- Sr₄ZnTl (space group P4/mmm, #123): HSE12s (remark: without LO-TO splitting) highest phonon wavenumber at q = 0 (without LO–TO splitting) 115 cm^-1
- Ti₆N (space group Cmmm, #65): MACE-MPA-0 (machine-learned potential) (remark: without LO-TO splitting) highest phonon wavenumber at q = 0 (without LO–TO splitting) 539 cm^-1
- Sr2AgO4 (space group I4/mmm): GGA-PBEsol (remark: without LO-TO splitting) highest phonon wavenumber at q = 0 (without LO–TO splitting) 659 cm^-1
- CuGa₃P₂S₂ (space group P4̄m2, #115): GGA-PBEsol (remark: without LO-TO splitting) highest phonon wavenumber at q = 0 (without LO–TO splitting) 383 cm^-1
- Cs₂PdH₃Cl (space group Amm2, #38): AM05 (remark: without LO-TO splitting) highest phonon wavenumber at q = 0 (without LO–TO splitting) 2009 cm^-1
- Mg₂CdO₃ (space group P3̄m1, #164), +1.6% isotropic strain within the (101̄0) plane: r²SCAN (remark: without LO-TO splitting) highest phonon wavenumber at q = 0 (without LO–TO splitting) 591 cm^-1
- LaZn₂Al₂ (space group I4/mmm, #139): PET-OMat-S (machine-learned potential) (remark: without LO-TO splitting) highest phonon wavenumber at q = 0 (without LO–TO splitting) 260 cm^-1
- Zr₂NbAu (space group P4/mmm, #123): MACE-MPA-0 (machine-learned potential) (remark: without LO-TO splitting) highest phonon wavenumber at q = 0 (without LO–TO splitting) 160 cm^-1
- Nb₃Mn₂Fe (space group P4/mmm, #123): GGA-PBEsol (remark: without LO-TO splitting) highest phonon wavenumber at q = 0 (without LO–TO splitting) 267 cm^-1
- XeF₂ (space group I4/mmm, #139), at a pressure of 6 GPa: HSE06+D3 (remark: without LO-TO splitting) highest phonon wavenumber at q = 0 (without LO–TO splitting) 535 cm^-1
- V₂AlC MAX phase, [112̄0] axis strained uniaxially by -3%: HSE (remark: without LO-TO splitting) highest phonon wavenumber at q = 0 (without LO–TO splitting) 747 cm^-1
- RbKBr2F2 (space group Cmcm): GGA-PBEsol (remark: without LO-TO splitting) highest phonon wavenumber at q = 0 (without LO–TO splitting) 302 cm^-1
- KBaSb (space group F4̄3m, #216): PET-OMat-S (machine-learned potential) (remark: without LO-TO splitting) highest phonon wavenumber at q = 0 (without LO–TO splitting) 112 cm^-1
- CsRbAl₂S₄ (space group C2, #5), [010] axis strained uniaxially by -3%: GGA-PBEsol (remark: without LO-TO splitting) highest phonon wavenumber at q = 0 (without LO–TO splitting) 519 cm^-1
- TaP (space group I41md), +0.8% biaxial strain in the (001) plane: r²SCAN (remark: without LO-TO splitting) highest phonon wavenumber at q = 0 (without LO–TO splitting) 409 cm^-1; vs experiment: unstrained TaP (I41md): highest zone-centre phonon 411 cm⁻¹ (single crystal, Raman at room temperature)
- Nb₅V (space group Cmmm, #65): r²SCAN (remark: without LO-TO splitting) highest phonon wavenumber at q = 0 (without LO–TO splitting) 227 cm^-1